{"compound": "InGaAl4Sb4P2", "space_group": "Cm", "method": "r²SCAN", "median optical excitation energy [eV]": 4.040}
{"compound": "BaInCuS3", "space_group": "Cmcm", "method": "WC", "median optical excitation energy [eV]": 4.312}
{"compound": "InAl4N2P3", "space_group": "I-4m2", "method": "TASK", "median optical excitation energy [eV]": 6.241}
{"compound": "cubic KCdF3", "space_group": "Pm-3m", "method": "MS-B86bl", "median optical excitation energy [eV]": 13.03}
{"compound": "Y2SiCrO8", "space_group": "I-4", "method": "r²SCAN", "median optical excitation energy [eV]": 4.985}
{"compound": "c-BN", "method": "r²SCAN", "median optical excitation energy [eV]": 13.06}
{"compound": "Ba4GaTaO8", "space_group": "Cmmm", "method": "GGA-PBEsol", "median optical excitation energy [eV]": 8.222}
{"compound": "SrSbAsO6", "space_group": "P312", "system": "+3% shear strain between [1-100] and [0001]", "method": "r²SCAN", "median optical excitation energy [eV]": 10.65, "strain energy [meV per atom]": 1.758, "σ_shear [GPa]": 1.374}
{"compound": "orthorhombic GeS", "space_group": "Pnma", "system": "+1.8% shear strain between [010] and [001]", "method": "DFT-LDA", "median optical excitation energy [eV]": 3.805, "reciprocal of the direction-averaged inverse hole effective mass [mₑ]": 1.122, "experimental value": "unstrained GeS (orthorhombic layered, Pnma): hole mass = 1.59 m_e (along b, 77 K, ARPES)"}
{"compound": "InAlCl6", "space_group": "C2", "system": "+1% uniaxial strain along [100]", "method": "EV93", "median optical excitation energy [eV]": 9.815}
{"compound": "InAl4BAs6", "space_group": "Cm", "method": "GGA-PBEsol", "median optical excitation energy [eV]": 4.020}
{"compound": "Mg2CdO3", "space_group": "P2/m", "method": "GGA-PBEsol", "median optical excitation energy [eV]": 8.175}
{"compound": "GeF4", "space_group": "I-43m", "system": "at 3 GPa", "method": "rev-vdW-DF2", "median optical excitation energy [eV]": 12.78}
{"compound": "SrCuSeF", "space_group": "P4/nmm", "system": "+1.5% biaxial strain in the (001) plane", "method": "MS2", "median optical excitation energy [eV]": 5.658}
{"compound": "LaGaO3", "space_group": "Pm-3m", "method": "mBEEF", "median optical excitation energy [eV]": 8.649}
{"compound": "Na4Y2ScInS8", "space_group": "C2/m", "system": "+3% biaxial strain in the (100) plane", "method": "TASK", "median optical excitation energy [eV]": 7.377}
{"compound": "ZnIn2SnSb4", "space_group": "Fmm2", "method": "HSE", "median optical excitation energy [eV]": 3.217}
{"compound": "BaTiAs2O8", "space_group": "P-3", "method": "HSE06+BSE", "median optical excitation energy [eV]": 7.880}
{"compound": "4H-ZnS", "system": "+0.5% biaxial strain in the (11-20) plane", "method": "GGA-PBEsol", "median optical excitation energy [eV]": 6.133, "strain energy [meV per atom]": 0.350, "avg. in-plane stress (+ = tension) [GPa]": 0.694}
{"compound": "O", "space_group": "Cmcm", "method": "HSE06+BSE", "median optical excitation energy [eV]": 0.706}
{"compound": "ZnLuAlSe4", "space_group": "I-4", "system": "at 4 GPa", "method": "GGA-PBEsol", "median optical excitation energy [eV]": 4.551}
{"compound": "Sr4Hf4O11", "space_group": "Amm2", "method": "GGA-PBEsol", "median optical excitation energy [eV]": 6.395}
{"compound": "TiSeS4", "space_group": "P2/m", "system": "-1.2% biaxial strain in the (100) plane", "method": "TASK", "median optical excitation energy [eV]": 2.978}
{"compound": "PdGeTe3", "space_group": "C2/m", "method": "r2SCAN+rVV10", "median optical excitation energy [eV]": 2.347}